First-principles data

At the RS-DDH level, Na2RaSnSe4 (I-42m) shows a computed energy band gap of 3.18 eV.
According to GGA-PBEsol, K2AlGaS4 (C2) has a longitudinal acoustic velocity (polycrystalline average) of 3.571 km/s, a speed of sound (shear waves, polycrystal) of 2.015 km/s and a Debye characteristic temperature from elastic data of 224.4 K.
At the GGA-PBEsol level, In3GaN2As2 (Cm) (+0.5% biaxial strain in the (010) plane) shows a mean atomic volume of 19.8 Å³/atom.
According to PET-OMat-S (machine-learned potential), Sn₃Hg₅Se₈ (R-3m) has a mean atomic volume of 25.6 Å³/atom.
At the LDA level, InAg₃ (P-6m2) (remark: doubtful) shows an avg. Fermi velocity vF of 11.31 10⁵ m/s.
At the r²SCAN level, InAgCsFrCl₆ (F-43m) shows an average electronic part of the relative permittivity of 3.407, a directionally averaged long-wavelength refractive index of 1.846 and an optical birefringence (extraordinary minus ordinary) of 0.000.
At the GGA-PBEsol level, MnCaF₆ (R-3) (remark: without LO-TO splitting) shows a highest Γ-point phonon frequency of 627 cm-1.
According to HSE, vacancy-ordered double perovskite PtCs₂I₆ has a mean atomic volume of 44.5 Å³/atom. In experiments on PtCs2I6 (Fm-3m), the volume is 40.73 Å³/atom (diffraction).
At the r2SCANh level, InMnAgTe₃ (P1) shows a magnetic moment of 0.00 μB per atom.
At the PBEsol+D3(BJ) level, HgCaBaF₆ (Imm2) (remark: doubtful: it includes the strain energy of another functional's geometry) shows a formation energy of -3.08 eV atom⁻¹.
According to HSE, Mo₂Nb₂CN₃ (Pm) has a computed energy band gap of 0.00 eV.
According to PET-OMAD-S (machine-learned potential), Ag5Pd (P-62m) has a mean atomic volume of 16.2 Å³/atom.